DFT results

formula & space group & expt. & method & r²SCAN energy gap with spin-orbit interaction [eV] \\
\hline
Li6BiP & R-3m & - & r2SCAN+SOC & 0.39 \\
monoclinic C$_{10}$H$_{22}$N$_{2}$O & C2/c & - & r2SCAN+SOC & 5.33 \\
PO2F & P212121 & - & r2SCAN+SOC & 6.48 \\
C3H8NO5P & P21/c & - & r2SCAN+SOC & 5.78 \\
triclinic C$_{18}$H$_{14}$N$_{2}$O$_{2}$ & P-1 & - & r2SCAN+SOC & 2.66 \\
Mg(HSO4)2·H2O & P21/c & - & r2SCAN+SOC & 6.81 \\
LiAg2PSe4 & I-4 & - & r2SCAN+SOC & 1.28 \\
triclinic C$_{16}$H$_{12}$ClNO$_{3}$ & P-1 & - & r2SCAN+SOC & 2.63 \\
orthorhombic CaZnBr$_{4}$ & Cmcm & - & r2SCAN+SOC & 3.84 \\
rhombohedral Ba$_{2}$OS & R-3m & - & r2SCAN+SOC & 2.36 \\
monoclinic C$_{2}$H$_{12}$FN$_{6}$O$_{3}$P & Cm & - & r2SCAN+SOC & 5.50 \\
orthorhombic MgZn$_{3}$O$_{4}$ & Pmn2$_{1}$ & MgZn3O4 (alloy, P63mc): band gap = 3.83 eV (film, optical absorption) & r2SCAN+SOC & 1.94 \\